Calculated properties

Formula, Space group, System, observed, Theory, Remark, Result
spinel zinc thiochromite, "Fd-3m, #227", -, -, DFT-r2SCAN, -, max. atomic spin moment ms 2.769 μ_B
Sn2WO5, "C2/m, #12", -, -, PET-MAD-S 1.6 (machine-learned potential), -, K0 34 GPa
ordered ThNBr0.5Cl0.5, "P21/m, #11", -, -, DFT-PBEsol, -, cell volume per atom 19.6 Å³ per atom
ordered Ge0.25Si0.75, "Cm, #8", -1.5% uniaxial strain along [100], -, DFT-PBEsol, doubtful: the gap is so narrow that the bands may be inverted, electron effective mass 0.27 m_0
VSi3, Pm-3n, -, -, SevenNet-0 (machine-learned potential), -, heat of formation -0.12 eV/atom
ordered Ta0.5Nb0.5P, "Pc, #7", +1.5% biaxial strain in the (001) plane, -, DFT-PBEsol, -, cell length a 4.761 Å; cell parameter along the b axis 4.761 Å; cell length c 6.063 Å; volumetric mass density 8.824 g/cm^3; average distance from each atom to its closest neighbor 2.523 Å; shortest center-to-vertex distance in the Nb coordination polyhedron 2.522 Å
ordered Ga0.5In0.5BN2, "P3m1, #156", -, -, r2SCAN+rVV10, -, computed energy gap 0.00 eV
In2NTe, "R-3m, #166", -, -, PET-OMat-S (machine-learned potential), -, heat of formation 0.26 eV/atom
ordered In0.25Al0.75N, "P3m1, #156", -, -, DFT (LDA), -, computed energy gap 1.37 eV
ordered Sn0.5Si0.5C, "Pmm2, #25", -, -, rev-vdW-DF2, "doubtful: the k-mesh, or the interpolation on it, may be too coarse", electronic density of states near the Fermi level (within about 0.2 eV) 0.348 states/eV per atom
Ba2Mn3As2O2, "I-4m2, #119", -1% uniaxial strain along [110], -, DFT-PBE, -, electronic density of states near the Fermi level (within about 0.2 eV) 0.385 states/eV per atom; max. atomic spin moment ms 3.781 μ_B
HfCoIr2Si4, "Pm, #6", -, -, DFT-PBEsol, -, d_avg (Ir site to first-shell neighbours) 2.682 Å
MnGa4, "Im-3m, #229", -, "ordered moment 0.8 μB (cubic PtHg4 type, for Mn, 1.5 K, neutron powder diffraction)", WC, -, electronic density of states near the Fermi level (within about 0.4 eV) 0.331 states/eV per atom; max. atomic spin moment ms 1.090 μ_B
GeSi11, Cm, -2.4% biaxial strain in the (001) plane, -, DFT-r2SCAN, doubtful, ΔE vs. the undeformed cell 15.12 meV atom⁻¹
Si3C, "R3m, #160", -, -, Tersoff (force field), -, cell volume per atom 14.4 Å³ per atom
Cu2InScO4, "P-3m1, #164", -, -, DFT-r2SCAN, without LO-TO splitting, highest phonon wavenumber at q = 0 (without LO–TO splitting) 737 cm-1
CaAgZn, "C2/m, #12", -, -, DFT-PBEsol, -, electronic density of states near the Fermi level (within about 0.2 eV) 0.555 states/eV per atom
Rb4CdAsP, "R3m, #160", -, -, PET-OMat-S+D3(BJ) (machine-learned potential), -, K0 14 GPa
L10 NiFe, P4/mmm, at 20 GPa, "NiFe (alloy, Fm-3m) at ambient pressure: saturation moment per atom 1.64 μB (magnetic induction)", PW91, -, net magnetization 1.59 μB per atom
HfTa2NbC4, "Cmmm, #65", +3% uniaxial strain along [100], -, DFT-PBE, -, distance from Hf to its farthest first-shell neighbor 2.299 Å; mean ε_trans -0.699 %
orthorhombic palladium monosilicide, -, +2.4% biaxial strain in the (010) plane, unstrained PdSi (Pnma): volume 14.51 Å³/atom (diffraction), DFT-PBE, -, cell volume per atom 15.2 Å³ per atom
ordered Ti0.75Zr0.25O2, "I-42m, #121", on the lattice of Hf3ZrO8, -, DFT-PBEsol, -, average distance from each atom to its closest neighbor 1.937 Å; average nearest-neighbor distance at the 4-coordinate Ti site 1.934 Å
MgSiNSb, "P3m1, #156", -, -, DFT-PBEsol, -, Voigt–Reuss–Hill shear modulus 28.45 GPa; isotropic Young's modulus in the Voigt–Reuss–Hill (VRH) scheme 74.06 GPa; elastic stiffness c11 139.1 GPa; elastic stiffness c12 39.89 GPa; elastic stiffness c13 23.56 GPa; elastic stiffness c33 113.8 GPa
cubic perovskite barium zirconium oxide, -, "at 8 GPa, started as Amm2", -, DFT-PBE, doubtful: it includes the strain energy of another functional's geometry, enthalpy difference with respect to the Pm-3m structure -0.01 meV atom⁻¹
HFeS2, "Cmcm, #63", -, -, DFT-PBEsol, -, net magnetization 0.15 μB per atom
PbCdS2, P3m1, -, -, PBE+U, -, computed smallest direct gap 1.886 eV
La2ScInO6, Fm-3m, -, -, DFT-PBEsol, doubtful, hole effective mass (harmonic mean over directions) 0.787 m_0
AlInMnNi, "P4/mmm, #123", +2% biaxial strain in the (001) plane, -, DFT-r2SCAN, -, computed energy gap 0.00 eV
magnesium chromite, "I41/amd, #141", -, volume 10.31 Å³/atom (diffraction), rigid-ion Morse (force field), doubtful, cell volume per atom 10.6 Å³ per atom
niobium(IV) oxide, "I41/amd, #141", -, -, DFT-PBEsol, -, electronic density of states near the Fermi level (within about 0.2 eV) 0.246 states/eV per atom; energy difference ΔE with respect to the C2/m phase -15.90 meV atom⁻¹
ordered In0.5Ga0.5S, "P-6m2, #187", -, -, DFT-HSE06, -, computed energy gap 1.91 eV
hafnium germanate, "I41/a, #88", -1.5% biaxial strain in the (001) plane, -, DFT-PBEsol, -, strain perpendicular to the (001) plane 1.285 %